{"compound": "Cu2HfTe2Se", "space_group": "C2/m", "system": "F on Te's site, site 4i at 0.42 0 0.63, in the growth that favours it most", "method": "r2SCAN with HSE06 band edges", "formation energy for E_F in the middle of the band gap [eV]": 1.93}
{"compound": "(100)-oriented CuInGeSe₄ surface", "space_group": "I-4, #82", "system": "top layer a half-occupied layer of Se, then a half-occupied layer of Se and CuInGe, from the bulk band edges", "method": "HSE06 hybrid DFT", "E_vac − E_CBM [eV]": 4.64}
{"compound": "α-neodymium metaborate", "system": "O-site N, Wyck. 8f, x/a = 0.11, y/b = 0.11, z/c = 0.71", "method": "r2SCAN with HSE06 band edges", "N_unpaired (q = +2)": 1, "N_unpaired (q = +1)": 0.00, "N_unpaired (q = 0)": 1, "N_unpaired (q = -1)": 0.00}
{"compound": "TaIrSi", "space_group": "Pnma", "system": "(210) surface, ending in Si over Ta", "method": "r2SCAN meta-GGA", "γ_surf [J m-2]": 2.47}
{"compound": "HoHg", "space_group": "Pm-3m", "system": "(100) surface, ending in Ho over Hg and, on the other side, ending in Hg over Ho", "method": "r2SCAN meta-GGA", "average surface energy [J m-2]": 1.31, "average of the principal surface stresses (mean of both faces, tension positive) [N/m]": 0.6}
{"compound": "(10-10)-oriented LaCrGe₃ surface", "space_group": "P6₃/mmc, #194", "system": "top layer Ge, then La", "method": "r2SCAN meta-GGA", "direction-averaged surface stress (tensile positive) [N/m]": 2.8}
{"compound": "(010)-oriented BiScO₄ surface", "space_group": "Cmmm, #65", "system": "top layer O, then BiScO₂, from the bulk band edges", "method": "HSE06 hybrid DFT", "ionization energy [eV]": 8.61}
{"compound": "UHSBr", "space_group": "R3m, #160", "method": "r2SCAN+rVV10", "exfoliation energy (E_exf) [meV/Å²]": 18.4, "exfoliation energy per atom [meV per atom]": 58, "exfoliation energy E_exf referenced to a more stable stacking sequence [meV/Å²]": 18.8, "work function difference ΔΦ between the two faces of the monolayer [eV]": 1.14, "monolayer total magnetic moment [μB per formula unit]": 2}
{"compound": "NaDySe₂", "space_group": "R-3m, #166", "system": "Dy-site vacancy", "method": "r2SCAN+rVV10 with HSE06 band edges", "remark": "further charges may be stable", "spectral width of the emission at T = 300 K (e⁻ capture, initial q = -2) [eV]": 0.38}
{"compound": "(001)-oriented C₄H₈Cl₂NpO₃ surface", "space_group": "C2/c, #15", "system": "top layer HCl, then H, from the bulk band edges", "method": "r2SCAN+rVV10", "ionization energy [eV]": 7.35}
{"compound": "GaNb4S8", "space_group": "F-43m", "method": "r2SCAN meta-GGA", "volume [Å3/atom]": 19.4, "observed": "volume = 19.14 Å³/atom (293 K, diffraction)"}
{"compound": "PdTe5", "space_group": "P2/m", "method": "r2SCAN+rVV10", "density of states at the Fermi level with spin-orbit coupling [per eV per atom]": 0.38}
{"compound": "(40-1)-oriented CrNb₂Se₄ surface", "space_group": "C2/m, #12", "system": "top layer Se, then Cr and Nb", "method": "r2SCAN meta-GGA", "electron work function [eV]": 4.18}
{"compound": "beta-silicon nitride", "system": "complex of a Si-site vacancy and Si-site P", "method": "HSE06 hybrid DFT", "remark": "the host may rearrange around P_Si–v_Si(+1); P_Si–v_Si can rearrange into a lower defect; shallow levels aren't counted", "most positive stable charge state [e]": 1}
{"compound": "(100)-oriented Ta₃As surface", "space_group": "C2/c, #15", "system": "top layer Ta, then Ta and Ta", "method": "r2SCAN meta-GGA", "electron work function [eV]": 3.49}
{"compound": "β-gallium oxide", "system": "complex of interstitial Ga and Ga-site Mg", "method": "PBE0", "pair binding energy (Mg(Ga)′ + Gaᵢ••• → (Mg(Ga)–Gaᵢ)••, energy released on pairing) [eV]": 1.65, "pair binding energy (Mg(Ga)′ + Gaᵢ• → (Mg(Ga)–Gaᵢ)×, energy released on pairing) [eV]": 0.47}
{"compound": "rocksalt magnesium oxide", "system": "complex of O-site N and Mg-site Ga", "method": "HSE06 hybrid DFT", "net spin moment at charge +2 [μ_B]": 2, "net spin moment at charge +1 [μ_B]": 1, "net spin moment at charge 0 [μ_B]": 0, "net spin moment at charge -2 [μ_B]": 0}
{"compound": "Ni₂₀AlB₁₄", "space_group": "Fm-3m, #225", "system": "interchange of one B atom and one Ni atom, charge: 0", "method": "r2SCAN meta-GGA", "formation energy of a close antisite pair [eV]": 1.89}
{"compound": "CaYCuTeSe₂", "space_group": "Cmcm, #63", "system": "Te-site F, in the growth regime where the defect forms most readily", "method": "r2SCAN+rVV10 with HSE06 band edges", "remark": "further charges may be stable", "formation energy for E_F in the middle of the band gap [eV]": 2.51}
{"compound": "(001)-oriented Zn(TFSI)2 surface", "space_group": "P2₁/c, #14", "system": "top layer F (out of NOF), then F, CF, NO (out of NOF), S, OF, S, O, C, O, ZnF₄, O, C, O, S, OF, S and NOF", "method": "r2SCAN+rVV10", "γ_surf [J m-2]": 0.11}
{"compound": "barium tellurite", "space_group": "P2₁/m, #11", "method": "r2SCAN meta-GGA", "E above hull [meV per atom]": 0.0, "cohesive energy [eV/atom]": 4.66, "density [g cm⁻³]": 5.54, "SOC-corrected formation energy [eV/atom]": -2.087}
{"compound": "(101)-oriented Cu₂InAlS₄ surface", "space_group": "I-4, #82", "system": "top layer S, then In, S and Al, from the bulk band edges", "method": "r2SCAN meta-GGA", "ionization energy [eV]": 5.45}
{"compound": "BaAl(BO3)F2", "space_group": "P-62c", "system": "(10-10) surface, ending in half a plane of Ba over O, from the bulk band edges", "method": "HSE06 hybrid DFT", "E_vac − E_CBM [eV]": -1.19}
{"compound": "α-Al2O3", "space_group": "R-3c", "system": "La on Al's site next to interstitial O", "method": "HSE06 hybrid DFT", "metastable charge-state transition level (0/-) referenced to the VBM [eV]": 4.81, "metastable charge-state transition level (0/-) under the CBM [eV]": 3.30, "metastable charge-state transition level (-/2-) referenced to the VBM [eV]": 3.76, "metastable charge-state transition level (-/2-) under the CBM [eV]": 4.35}
{"compound": "(010)-oriented Ba₆Mn₅O₁₆ surface", "space_group": "Cmce, #64", "system": "top layer BaO (out of BaMnO), then MnO, 2 O, BaO, Mn (out of BaMnO) and BaO", "method": "r2SCAN+U", "direction-averaged surface stress (tensile positive) [N/m]": 1.2}
{"compound": "Cu2ZnSnSeS3", "space_group": "P1", "system": "Sb on Sn's site", "method": "r2SCAN with HSE06 band edges", "E_ZPL (hole capture, initial charge 0) [eV]": 0.61, "structural relaxation energy after a defect of charge 0 captures a hole [eV]": 0.18, "mean phonon energy of the q → q + 1 hole-capture transition with q = 0 [meV]": 25, "lower-bound Huang-Rhys factor for capture of a hole by the defect with charge 0": 7.3, "classical barrier for nonradiative hole capture in charge state 0 [eV]": 0.25, "PL peak position for radiative hole capture by the 0 charge state [eV]": 0.43}
{"compound": "SrMg₂Sb₂", "space_group": "P-3m1, #164", "system": "interstitial Sb", "method": "HSE06 hybrid DFT", "remark": "further charges may be stable", "charge-state transition level (3+/2+) referenced to the VBM [eV]": 0.27, "charge-state transition level (3+/2+) under the CBM [eV]": 1.23, "charge-state transition level (2+/+) referenced to the VBM [eV]": 0.42, "charge-state transition level (2+/+) under the CBM [eV]": 1.08, "charge-state transition level (+/-) referenced to the VBM [eV]": 0.89, "charge-state transition level (+/-) under the CBM [eV]": 0.61}
{"compound": "Ca2V2O7", "space_group": "C2/m", "system": "Dy on Ca's site, in the growth that favours it most", "method": "r2SCAN with HSE06 band edges", "remark": "further charges may be stable", "formation energy for E_F in the middle of the band gap [eV]": -0.67}
{"compound": "(100)-oriented Tb₂MgGe₂ surface", "space_group": "P4/mbm, #127", "system": "top layer Mg, then Ge and, on the other side, top layer Ge, then Tb", "method": "r2SCAN meta-GGA", "average surface energy [J m-2]": 1.28, "average of the principal surface stresses (mean of both faces, tension positive) [N/m]": 0.8}
{"compound": "altaite (lead telluride)", "system": "Pb-site Co", "method": "r2SCAN+rVV10 with HSE06 band edges", "charge-state transition level (0/-) referenced to the VBM [eV]": 0.83, "charge-state transition level (0/-) under the CBM [eV]": 0.32}
{"compound": "RuGa2", "space_group": "Fddd", "system": "(010) surface, ending in Ga over Ru", "method": "r2SCAN meta-GGA", "direction-averaged surface stress (tensile positive) [N/m]": 1.3}
{"compound": "zincblende aluminum arsenide", "system": "complex of an Al-site vacancy and As-site O", "method": "r2SCAN meta-GGA", "charge-state transition level (+/0) referenced to the VBM [eV]": -0.10, "charge-state transition level (0/-) referenced to the VBM [eV]": 0.56, "charge-state transition level (-/2-) referenced to the VBM [eV]": 0.89}